DFT results

Compound & Space group & System & experimental value & Theory & Remark & Result \\
\hline
SrGa2Al & No. 62 & - & - & r2SCAN+D3(BJ)-ATM & - & DOS within ~0.4 eV of EF 0.265 states/eV per atom \\
Li2CeN2 & P-3m1 & O substituting for N, 1 in 12 & - & GGA-PBEsol & - & calculated max. energy gap near EF 1.274 eV; calculated E_LUMO − E_HOMO 0.000 eV \\
MgCN2 & No. 122 & - & - & r²SCAN & - & calculated band-gap energy 4.6 eV \\
Ca2LaCu (110) & No. 99 & 5.1 Å thick & - & HSE06 & - & WF 2.8 eV \\
BiSbSe2Te & No. 160 & free-standing 2D crystal, 2L & - & LDA & - & VBM depth below vacuum 5.6 eV \\
Pb3Sn2SSe4 (100) & No. 139 & 4.2 Å thick & - & r²SCAN & - & surface energy 0.2 J m-2 \\
MgTe (100) & No. 136 & 15.5 Å thick & - & revTPSS & - & electron affinity χ 3.5 eV \\
SrWO4 & P2/c & (010) surface, 5.8 Å film & - & HSE06 & - & VBM depth below vacuum 8.1 eV \\
Cu2Ni3Ge2 & No. 166 & - & - & optPBE-vdW & doubtful: it includes the strain energy of another functional's geometry & heat of formation -0.1 eV/atom \\
Hf5RhSb2 & No. 140 & - & - & GGA-PBEsol & - & volume 20 Å³/atom \\
Ta2RuCoSi2 (11-20) & No. 166 & 5.9 Å thick & - & BEEF-vdW & - & WF 4.6 eV \\
Zn3Se2Te & No. 119 & S-for-Se substitution, 1 of 10 replaced & - & HSE06 & doubtful: it includes the strain energy of another functional's geometry & substitution energy E_sub -0.1 eV \\
Pb3SSeTe & P21/m & (110) surface, 7.7 Å film & - & r2SCAN+rVV10 & - & electron affinity χ 3.4 eV \\
Zr2NbPd & No. 123 & neutral antisite Nb on the Pd sublattice, 32-atom supercell, elemental reference states & - & SOGGA & doubtful: it includes the strain energy of another functional's geometry & formation energy 1.8 eV \\
cubic BAs & No. 216 & - & volume 13.63 Å³/atom (diffraction) & r²SCAN & - & volume 14 Å³/atom \\
In2Ga3As3Sb2 & Imm2 & - & - & GGA-PBEsol & - & heat of formation -0.2 eV/atom \\
Ga3Al3PSb5 & No. 25 & neutral missing Al atom (site 3 of 3), 24-atom supercell, elemental reference states & - & HSE06 & doubtful: it includes the strain energy of another functional's geometry & formation energy 3.2 eV \\
KLiPdCl6 & No. 149 & - & - & r²SCAN & - & a 6.326 angstrom; lattice parameter c 6.947 angstrom; ρ_calc 2.519 g cm⁻³; nearest-neighbor distance averaged over all atoms 2.443 angstrom; minimum distance between any two atoms 2.333 angstrom \\
TiMoAl2 (010) & No. 44 & 8.4 Å thick & - & optB88-vdW & - & WF 4.4 eV \\
CsBi2F7 & - & (100)-oriented film, approximately 7 Å thick, indexed in the ordered unit cell, with Br on the outermost F sites & - & HSE06 & - & electron affinity χ 3.4 eV \\
Y3Si & No. 62 & - & - & LDA & - & DOS within ~0.4 eV of EF 1.274 states/eV per atom \\
ordered Sn0.4Ge0.6 & No. 8 & - & - & GGA-PBEsol & - & DOS within ~0.4 eV of EF 0.076 states/eV per atom \\
Ag2CdZn3Ga2S8 & P1 & Au substituting for Zn (site 3 of 3), 1 in 6 & - & GGA-PBEsol & - & a 6.429 angstrom; cell parameter along the b axis 6.650 angstrom; lattice parameter c 7.809 angstrom; average bond length at the dopant site (4 nearest neighbors) 2.430 angstrom; relative variation of the volume per atom 0.702 % \\
BaNiRuGe2 & I-4m2 & neutral Ru-on-Ni antisite, 25-atom cell & - & r²SCAN & - & average outward displacement of the defect's nearest neighbors 0.016 angstrom; displacement d_max of the most displaced host atom 0.062 angstrom \\